Simulation summary

compound & space group & system & functional & atomic volume [A^3/atom] & experiment \\
\hline
Mg$_{3}$S$_{2}$Se & Immm, orthorhombic & - & GGA-PBEsol & 18.3 & - \\
Nb-Ni-Pt compound NbNiPt$_{2}$ & Pmmn, orthorhombic & - & GGA-PBEsol & 14.3 & - \\
TiNi2In & Fm-3m & - & r²SCAN & 14.0 & - \\
cadmium hafnium tin oxide Cd$_{2}$HfSnO$_{6}$ & R3, rhombohedral & biaxial ε$_{∥}$ = +3%, (0001) plane & MACE-MPA-0 (machine-learned potential) & 13.3 & - \\
ordered ZnGe$_{0.5}$Si$_{0.5}$Sb$_{2}$ & I-4, tetragonal & - & optB88-vdW & 29.5 & - \\
orthorhombic GaLaO$_{3}$ & - & - & GGA-PBEsol & 11.7 & volume 11.78 Å³/atom (diffraction) \\
Pd-Au-Zn compound PdAu$_{2}$Zn$_{2}$ & R-3m, rhombohedral & biaxial ε$_{∥}$ = -0.5%, (0001) plane & HSE06 & 15.6 & - \\
CsH$_{2}$I & Pmmn, orthorhombic & - & r2SCAN+D3(BJ) & 30.6 & - \\
CSi$_{3}$ & P-6m2, hexagonal & - & rMS-RPBEl & 15.0 & - \\
Sc2SbS & P-6m2 & - & rSCAN & 22.0 & - \\
Rb$_{2}$H$_{2}$Te & C2/c, monoclinic & biaxial ε$_{∥}$ = +1.6%, (100) plane & r²SCAN & 31.5 & - \\
Na4Ca4As3P & P-43m & - & PET-OMAD-S (machine-learned potential) & 26.7 & - \\
PbHfO3 & R3m & at 15 GPa & optB88-vdW & 13.4 & PbHfO3 (Pbam) at ambient pressure: volume 14.10 Å³/atom (100 K, diffraction) \\
ordered Mg$_{0.5}$Zn$_{0.5}$O & P4/mmm, tetragonal & uniaxial strain ε = -1% along [110] & rigid-ion Morse (force field) & 9.2 & - \\
V$_{2}$Na$_{2}$MgBaO$_{8}$ & P-3, trigonal & - & GGA-PBEsol & 13.2 & - \\
GeO & P213 & - & PET-MAD-S 1.6 (machine-learned potential) & 14.3 & - \\
NaIrTe2 & R3m & - & r²SCAN & 25.9 & - \\
Sr2Au2ZnSi5 & Amm2 & - & HSE06 & 19.8 & - \\
hafnium tin oxide HfSnO$_{4}$ & Cmmm, orthorhombic & - & PET-MAD-S 1.6 (machine-learned potential) & 12.3 & - \\
copper gallium selenide CuGaSe$_{2}$ & P3m1, trigonal & - & MS2 & 22.0 & CuGaSe2 (I-42d): volume 21.76 Å³/atom (293 K, diffraction) \\
Mn-Co-Ni-In compound MnCoNiIn & F-43m, cubic & - & LDA & 12.6 & - \\
MoSi2-type Ti2Zn & I4/mmm & - & MS0 & 16.1 & - \\
Pb2CdS3 & Immm & - & r²SCAN & 24.5 & - \\
Nb-W-Mo compound NbW$_{4}$Mo & C2/m, monoclinic & uniaxial strain ε = +1.5% along [010] & HSE06 & 16.1 & - \\